| compound | space group | system | method | remark | result | lab value |
|---|---|---|---|---|---|---|
| AgAl₃As₂Te₂ | P4̄m2, No. 115 | -1.6% (100) biaxial strain | r²SCAN | doubtful | static relative permittivity 9.8 | - |
| wurtzite AlAs | P63mc | -2.4% uniaxial strain along [0001] | AM05 | - | strain-induced change in total energy 5.536 meV/atom; uniaxial stress (tension positive) -3.172 GPa | - |
| InGa3Sb2As2 | R3m | - | HISS | doubtful | theoretical smallest valence-to-conduction band gap at the same k-point 0.383 eV | - |
| SrCa₃N₂F₂ | R3̄m, No. 166 | - | PBEsol | - | volume 16.0 A^3/atom | - |
| Hf3NbC2N2 | P4/mmm | - | LDA | - | volume 11.3 A^3/atom | - |
| Ba₃Al₂Zn | P4/mmm, No. 123 | - | PBEsol | - | volume 32.8 A^3/atom | - |
| SiC | P6̄m2, No. 187 | - | LDA | - | theoretical energy gap 1.42 eV | SiC (4H, P63mc): band gap 3.2 eV (scanning tunnelling spectroscopy) |
| YTeF | Cmcm, No. 63 | - | PBEsol | - | bulk modulus K 48 GPa | - |
| HfZr₂B₆ | P6/mmm, No. 191 | - | HSE12 | without LO-TO splitting | highest Γ-point phonon frequency 822 1/cm | - |
| Rh₂ZnIn | P4/mmm, No. 123 | -2% (110) biaxial strain | HSE06 | - | lowest zone-centre optic mode frequency (negative when imaginary) 130.6 1/cm | - |
| chalcopyrite CuInS2 | I-42d | - | N12-SX | - | theoretical smallest valence-to-conduction band gap at the same k-point 1.368 eV | band gap 1.55 eV (chalcopyrite) |
| Ru₆Zn₂Si₃Ge | I4mm, No. 107 | - | MACE-MPA-0 (machine-learned potential) | - | VRH shear modulus G 95.05 GPa; aggregate Young's modulus Y (VRH) 248.7 GPa; maximum zone-centre phonon frequency ω_max of the modelled cell 332.7 1/cm; Hill-averaged Poisson ratio 0.308; longitudinal wave velocity of the polycrystalline aggregate 6.050 km s⁻¹; polycrystalline shear wave velocity 3.185 km s⁻¹ | - |